Calculated properties

crystal  space group  case  experiment  functional  remark  result
tetragonal LaPd2Si2  I4/mmm  -  -  r2SCAN meta-GGA  -  intrinsic resistivity at 300 K 17.8 micro-ohm cm
Ti4InAlC2  P-6m2  -  -  GGA-PBEsol  -  intrinsic resistivity at 300 K 11.8 micro-ohm cm
orthorhombic Al2B4Li  Immm  -  -  isotropic Eliashberg theory in r²SCAN  -  r2SCAN superconducting transition temperature from isotropic Eliashberg theory 0.0 K
tetragonal Pd2Si2Sr  P4/nmm  -  -  r2SCAN meta-GGA  -  D_calc 6.39 g cm⁻³; E_hull (compound itself excluded from the hull) 30 meV per atom; cohesive energy per atom 4.60 eV per atom; total density of states (TDOS) at EF 0.44 per eV per atom
tetragonal OsSb4Zr11  I422  -  -  a learned potential, quasi-harmonic to first order, on a structure that the potential relaxed and DFT didn't  -  orientationally averaged coefficient of linear thermal expansion α at 300 K from a machine-learned interatomic potential 8.8 10⁻⁶/K; mean linear thermal expansion coefficient from 300 to 1000 K predicted by a machine-learning potential 9.0 10⁻⁶/K; thermodynamic Grüneisen parameter at 300 K computed with a machine-learned interatomic potential 1.67; (∂P/∂T)_V at 300 K from a machine-learned interatomic potential 3.07 MPa/K; axial thermal expansivity along a at T = 300 K using a machine-learned force field 8.0 10⁻⁶/K; linear thermal expansion coefficient along the b axis at 300 K from a machine-learned potential 8.0 10⁻⁶/K
orthorhombic C2O4Ta  Fmmm  -  -  r2SCAN meta-GGA  -  clamped-ion dielectric permittivity ε(∞) 3.89
C11b niobium disilicide  -  -  -  r²SCAN+rVV10, for the best-conducting or the mean polarisation  -  photon energy for an interband contribution of 1 to the imaginary permittivity (light polarized along the best-conducting direction or polarization-averaged) 0.30 eV; lowest plasmon energy (best-conducting or mean polarization) 20.37 eV
tetragonal niobium(II) sulfide  I4_1md  -  NbS (P-6m2): volume = 15.55 Å³/atom (diffraction)  r2SCAN meta-GGA  -  atomic volume 15.6 Å³/atom
orthorhombic KLiO  Cmce  -  -  HSE06 hybrid DFT  -  calculated band gap Eg 4.27 eV
hexagonal scandium monosulphide  P6_3/mmc  -  -  phonons alone in r²SCAN, at 300 K  -  electron mean free path λ at 300 K (r2SCAN) 6.4 nm
MoO3·H2O  P21/c  -  H2MoO4 (phase not stated): density = 3.112 g/cm³  r²SCAN+rVV10  -  D_calc 3.76 g cm⁻³; E_hull (compound itself excluded from the hull) 7 meV per atom; cohesive energy per atom 4.80 eV per atom
Li2Si3O7  Pbcm  -  volume = 11.95 Å³/atom (298 K, diffraction)  r²SCAN+rVV10  -  atomic volume 11.8 Å³/atom
cubic AgBa2H6  Fm-3m  -  -  r2SCAN meta-GGA  the magnetic order is undecided  maximum atomic magnetic moment μ_max 0.07 μB; saturation magnetization 0.02 T; unsigned degree of spin polarisation at EF 15 %
rhombohedral Hf3La4O12  R-3  -  -  r2SCAN meta-GGA  -  static dielectric constant 35.4
tetragonal CuLiPd2  P4/mmm  -  -  GGA-PBEsol  -  magnetic moment per atom 0.00 μB per atom
cubic F6KMgRh  F-43m  no spin  -  rev-vdW-DF2  -  atomic volume 14.1 Å³/atom
SrCa2I6  C2/m  temperature: 300  -  Boltzmann equation in PET-MAD, on a structure that the potential relaxed and DFT didn't  -  coherence fraction κC/κL at 300 K (MLIP, BTE) 16 %; relative weight of the four-phonon channel in the scattering of phonons that carry heat, from MLIP-based Boltzmann transport at 300 K 20 %; mean free path above which phonons carry half of the heat at 300 K (Boltzmann transport, machine-learned potential) 11.7 nm
HfZrO2Se2  P21  -  -  r2SCAN meta-GGA  -  D_calc 7.72 g cm⁻³; E_hull (compound itself excluded from the hull) 70 meV per atom; cohesive energy per atom 6.42 eV per atom
NaMoO3F  P21/m  -  -  r2SCAN meta-GGA  -  D_calc 3.83 g cm⁻³; E_hull (compound itself excluded from the hull) -5 meV per atom; cohesive energy per atom 5.07 eV per atom
RbGaGe2O6  Fdd2  -  -  PBE0  -  PBE0 band gap 5.85 eV
LiIn2AlF6  Fm-3m  -  -  HSE06 hybrid DFT  -  calculated Eg (direct) 3.92 eV
famatinite-type AsCu3Se4  -  -  -  r2SCAN meta-GGA  -  atomic volume 21.4 Å³/atom
rhombohedral AsF6In  R-3  -  -  G₀W₀@r²SCAN (with r²SCAN's spin-orbit coupling added)  -  calculated direct bandgap Eg,dir (G0W0 with SOC) 7.21 eV; calculated ΔEg (direct minus fundamental, SOC-corrected G0W0) 0.15 eV
RbSbO3  Pm-3m  -  -  HSE06 hybrid DFT  -  atomic volume 12.9 Å³/atom
trigonal CuN4NaTa2  P-3m1  -  -  r²SCAN, of the electrons alone, at long wavelengths  -  refractive index n 3.140; n_max − n_min 0.996
rhombohedral Ge2SeTe  R3m  temperature: 600, bands: hse06, carriers: holes, doping: 19  -  derived from strained cells' stresses (r²SCAN+rVV10)  -  longitudinal sound velocity 3.6 km s⁻¹
Ag3O  P-31m  -  -  r2SCAN meta-GGA  -  solar absorptance of a flat surface 60 %; visible light transmission (VLT) at 200 nm film thickness 0.0 %; ratio of the second-largest to the largest principal plasma energy 0.78; reflectance R at λ = 555 nm 39 %; −Re(ε)/Im(ε) at a wavelength of 555 nm 0.00; polarization contrast in reflectance at 555 nm 2 points
rhombohedral AgPSb3Sn5  R3m  -  -  r²SCAN+rVV10  -  atomic volume 26.2 Å³/atom
B2 PdZr  Pm-3m  -  -  r2SCAN meta-GGA  -  atomic volume 18.6 Å³/atom
La2CBr2  P-3m1  -  -  r²SCAN+rVV10  -  D_calc 5.29 g cm⁻³; cohesive energy per atom 5.22 eV per atom
cubic CsSnI3  Pm-3m  -  -  r2SCAN meta-GGA  -  enthalpy of formation -1.05 eV per atom
trigonal I12Li2MnZr2  P-31m  -  -  r²SCAN+rVV10  the magnetic order is undecided  maximum atomic magnetic moment μ_max 4.48 μB; saturation magnetization 0.00 T; ferromagnetic stabilization energy relative to the lowest competing magnetic order 0.0 meV per magnetic atom